DFT results

calcium silver tin selenide (CaAg₂SnSe₄) in No. 82 was studied in r2SCAN0, where its calculated smallest direct gap equals 2.282 eV.
barium aluminum niobium oxide (Ba₂AlNbO₆) in No. 225 (same cell size and shape as Ba₂AlBiO₆) was studied in HSEsol, where its calculated smallest direct gap equals 4.534 eV.
Mg₃PBr₃ in No. 6 was studied in SCAN, where its calculated smallest direct gap equals 2.528 eV.
AlGeP in R3m (on the lattice of AlSiP) was studied in HSE06, where its calculated smallest direct gap equals 1.997 eV.
Within MS-PBEl, the Zr-Ru-Sn compound ZrRu₂Sn in No. 225 (-0.5% (001) biaxial strain) (remark: doubtful: the gap is so narrow that the bands may be crossed or inverted) is found to have a calculated smallest direct gap of 0.165 eV.
Within DD-RSH-CAM, POBr in No. 129 is found to have a calculated smallest direct gap of 2.210 eV.
Within DD-PBE0, Bi₂In₂S₅O in No. 1 (-2.25% (010) biaxial strain) is found to have a calculated smallest direct gap of 2.277 eV.
In the lab, Na3Sb (P63/mmc) shows a band gap of 1.1 eV (hexagonal, n-type photocathode). Na3As-type Na₃Sb was studied in rSCAN, where its calculated smallest direct gap equals 0.886 eV.
KGeAs in No. 186 (same cell size and shape as KGeP) was studied in PBEsol, where its calculated smallest direct gap equals 0.971 eV.
Sc₂Se₂Te in No. 71 (under 4 GPa pressure) was studied in HSE06, where its calculated smallest direct gap equals 1.897 eV.
Within HSEsol+SOC, magnesium mercury beryllium sulfide (MgHgBeS₃) in No. 44 (-3% (001) biaxial strain) is found to have a calculated smallest direct gap of 2.553 eV, an energy relative to the unstrained cell of 9.513 meV/atom and a mean in-plane stress, positive in tension of -2.629 GPa.
Within r2SCAN-L, ordered Mg₀.₇₅Cd₀.₂₅O in No. 187 is found to have a calculated smallest direct gap of 1.928 eV.
GaAlB₂Sb₄ in No. 38 was studied in HISS+SOC, where its calculated smallest direct gap equals 0.533 eV.
LaYCu₂O₂Te₂ in No. 99 was studied in HSE06, where its calculated smallest direct gap equals 2.422 eV.
SiSSe in Ima2 (+2% biaxial strain in the (010) plane, other dimensions held) was studied in r2SCAN+rVV10, where its calculated smallest direct gap equals 2.830 eV.
Experiment gives CrSi2 (P6222) a smallest direct gap of 0.67 eV (optical absorption). Within TASK, C40 CrSi2 in P6222 is found to have a calculated smallest direct gap of 0.841 eV.
Within CAM-B3LYP, cadmium mercury zinc selenide (CdHgZn₂Se₄) in No. 111 (same cell size and shape as CdHgZn₂S₄) is found to have a calculated smallest direct gap of 4.170 eV.
Measurements on unstrained LiAlSe2 (Pna21) find a band gap of 3.6 eV (powder, optical band gap). Within CAM-B3LYP, lithium aluminum selenide (LiAlSe₂) in No. 122 (same cell size and shape as LiAlS₂) is found to have a calculated smallest direct gap of 6.360 eV.
Within HISS, Mo3WO12 in Cm (+2.4% biaxial strain in the (001) plane, other dimensions held) is found to have a calculated smallest direct gap of 3.403 eV.
Within DD-RSH-CAM, Sr₃Se₂Te in No. 164 is found to have a calculated smallest direct gap of 3.625 eV.
In experiments on CdGeAs2 (I-42d), the band gap is 0.53 eV (chalcopyrite, 298 K). Within r2SCAN+SOC, chalcopyrite CdGeAs₂ (remark: doubtful: the gap is so narrow that the bands may be crossed or inverted) is found to have a calculated smallest direct gap of 0.057 eV.
Within HSEsol, hexagonal perovskite Ba₅Ta₄O₁₅ (+1% (0001) biaxial strain) is found to have a calculated smallest direct gap of 4.399 eV.
Hg₃ZnSTe₃ in No. 160 (+1.2% (112̄0) biaxial strain) was studied in HSE06, where its calculated smallest direct gap equals 0.438 eV, its energy relative to the unstrained cell equals 2.126 meV/atom and its mean in-plane stress, positive in tension equals 0.906 GPa.
calcium scandium oxide (Ca₃Sc₄O₉) in No. 148 was studied in GW (G0W0 from HSE06), where its calculated smallest direct gap equals 5.777 eV.
Experimentally, C (Fd-3m) has a smallest direct gap of 7.06 eV (extrapolated to 0 K, by spectroscopic ellipsometry, on type IIa diamond, or 7.14 eV by another analysis of the spectra). Within evGW0@r2SCAN, C in Fd-3m (+3.38% shear strain between [001] and [110]) is found to have a calculated smallest direct gap of 7.051 eV.
Sb₂O₅ in No. 43 (-2% (001) biaxial strain) was studied in PBEsol, where its calculated smallest direct gap equals 1.463 eV.
sodium copper vanadium selenide (NaCu₂VSe₄) in No. 111 (same cell size and shape as AgCu₂VSe₄) was studied in HSE06, where its calculated smallest direct gap equals 2.106 eV.
Sr₂SeH₂ in No. 139 (applied [110]–[001] shear of +2.25%) was studied in HSE06, where its calculated smallest direct gap equals 3.269 eV.
PdSeO₃ in No. 11 (under biaxial strain of -2.4% in the (001) plane, other dimensions fixed) was studied in r2SCAN0, where its calculated smallest direct gap equals 4.126 eV.
Within revM06, Na₂N₃I in No. 127 is found to have a calculated smallest direct gap of 6.055 eV.
double perovskite Sr₂AlTaO₆ in No. 225 (uniaxial [001] strain of -1.2%) was studied in LDA, where its calculated smallest direct gap equals 3.589 eV.
As measured, unstrained CdS (greenockite, P63mc) has a band gap of 2.4 eV. Within evGW@r2SCAN, cadmium sulfide (CdS) in No. 136 (uniaxial [110] strain of -2.4%) is found to have a calculated smallest direct gap of 2.569 eV.